We ran vdW-DF-cx on Cs2ZnGe3Te8 in P212121 and found that its lattice constant a is 8.121 Å, its lattice parameter b is 12.911 Å and its unit-cell parameter c is 18.717 Å. Experiment gives Cs2ZnGe3Te8 (P212121) a = 8.134, b = 13.114, c = 18.826 Å (293 K, diffraction, on the paper's own axes).
When BaV6O11 in P63/mmc is calculated with LAK, the lattice constant a is 5.860 Å and the unit-cell parameter c is 13.400 Å.
When Na3Sn2ClF6 in R-3c is calculated with rev-vdW-DF2, the lattice constant a is 5.753 Å and the unit-cell parameter c is 43.415 Å. As measured, it has a = 5.741, c = 43.503 Å (296 K, X-ray diffraction).
When beryllonite (sodium beryllium phosphate) is calculated with r2SCAN+D3, the lattice constant a is 8.074 Å, the lattice parameter b is 7.733 Å, the unit-cell parameter c is 16.235 Å and the β angle is 119.78 degrees.
We ran r2SCAN+rVV10 on FeB-type YPt and found that its lattice constant a is 7.029 Å, its lattice parameter b is 4.481 Å and its unit-cell parameter c is 5.532 Å.
We ran DFT-PBE on Sc2Al in P63/mmc and found that its lattice constant a is 4.897 Å and its unit-cell parameter c is 6.165 Å. As measured, it has a = 4.888, c = 6.166 Å (Ni2In type, powder, X-ray diffraction).
We ran DFT-PBEsol on Mn3Sn in P63/mmc and found that its lattice constant a is 5.362 Å and its unit-cell parameter c is 4.267 Å. When it is measured, a = 5.67, c = 4.53 Å (diffraction).
We ran DFT-PBEsol on β-cadmium tellurite and found that its lattice constant a is 7.384 Å, its lattice parameter b is 14.447 Å and its unit-cell parameter c is 11.030 Å. In the lab, it shows a = 7.458, b = 14.522, c = 11.046 Å (293 K, diffraction, on the paper's own axes).
When A15 V3Sn in Pm-3n is calculated with B3LYP, the lattice constant a is 5.127 Å. In the lab, it shows a = 4.98 Å (diffraction).
When chromic sulfate in R-3 is calculated with DFT-r2SCAN, the lattice constant a is 8.137 Å and the unit-cell parameter c is 22.078 Å. As measured, it has a = 8.132, c = 21.943 Å (hexagonal).
When C14 HfMn2 is calculated with BLYP, the lattice constant a is 4.981 Å and the unit-cell parameter c is 8.233 Å. As measured, HfMn2 (P63/mmc) has a = 5.007, c = 8.237 Å (MgZn2 type (C14)).
When Ni2B in I4/mcm is calculated with DFT-r2SCAN, the lattice constant a is 4.932 Å. In the lab, it shows a = 4.99, c = 4.244 Å (CuAl2 type).
When PtTe in R-3m is calculated with OFR2, the lattice constant a is 3.954 Å and the unit-cell parameter c is 20.267 Å. Experimentally, it has a = 3.963, c = 19.983 Å (ZrCl type, monoclinic structure described in idealised rhombohedral symmetry, hexagonal axes).
When hP12-WB2 in P63/mmc is calculated with MS2, the lattice constant a is 2.982 Å and the unit-cell parameter c is 14.093 Å. In the lab, it shows a = 2.984, c = 13.886 Å (polycrystal, powder XRD).
When Magnéli phase tetratitanium heptoxide is calculated with r2SCANh, the lattice constant a is 5.608 Å, the lattice parameter b is 6.909 Å, the unit-cell parameter c is 7.114 Å, the α is 64.04 degrees, the β angle is 70.89 degrees and the interaxial angle gamma is 74.75 degrees. Measurements on Ti4O7 (P-1) find a = 5.593 Å (X-ray diffraction, on the paper's own axes).
When pyrochlore La2Hf2O7 in Fd-3m is calculated with rVV10, the lattice constant a is 10.875 Å. Experiment gives it a = 10.755 Å (pyrochlore, powder, calcined at 1400 °C, synchrotron XRD).
We ran r2SCANh on defect chalcopyrite zinc thiogallate and found that its lattice constant a is 5.311 Å and its unit-cell parameter c is 10.385 Å. Experiment gives it a = 5.274, c = 10.44 Å (defect chalcopyrite, 298 K, structure uncertain).
We ran revTPSS on α-vanadium(V) oxide and found that its lattice constant a is 3.571 Å, its lattice parameter b is 11.567 Å and its unit-cell parameter c is 4.412 Å. When V2O5 (Pmmn) is measured, a = 11.512, b = 4.371, c = 3.564 Å (alpha, orthorhombic layered, Pmnm setting, X-ray diffraction, on the paper's own axes).
We ran r2SCAN+rVV10 on Sn4As3 in R-3m and found that its lattice constant a is 4.092 Å and its unit-cell parameter c is 36.103 Å. When Sn4As3 (R-3m) is measured, a = 4.09, c = 36.06 Å (laitakarite type).
We ran revTPSS on Ag2Nb(S2)(P2S6) in Pnma (remark: it relaxed far from the starting structure) and found that its lattice constant a is 12.448 Å, its lattice parameter b is 26.505 Å and its unit-cell parameter c is 6.767 Å. Measurements on Ag2Nb(S2)(P2S6) (Pnma) find a = 12.219, b = 26.372, c = 6.752 Å (diffraction, on the paper's own axes).
When NbN in Fm-3m is calculated with r2SCAN+rVV10, the lattice constant a is 4.403 Å. In the lab, it shows a = 4.42 Å (rock salt).
We ran DFT-r2SCAN on AlB2-type scandium diboride and found that its lattice constant a is 3.142 Å and its unit-cell parameter c is 3.526 Å. Experiment gives it a = 3.15, c = 3.52 Å (diffraction).
When CuSiO3·H2O dioptase is calculated with revPBE, the lattice constant a is 14.902 Å and the unit-cell parameter c is 7.932 Å. When it is measured, a = 14.61, c = 7.8 Å (dioptase (phenacite type), 298 K, X-ray diffraction).
When Li2EuGeS4 in I-42m is calculated with r2SCANh, the lattice constant a is 6.537 Å and the unit-cell parameter c is 7.719 Å. As measured, Li2EuGeS4 (I-42m) has a = 6.545, c = 7.696 Å.